Computed values

Q: What does LDA give for ThIr2 (space group Fd-3m)?
A: The E_form is -0.8 eV atom⁻¹.
In the lab, it shows a formation enthalpy of -234 kJ/mol (high-temperature direct synthesis calorimetry).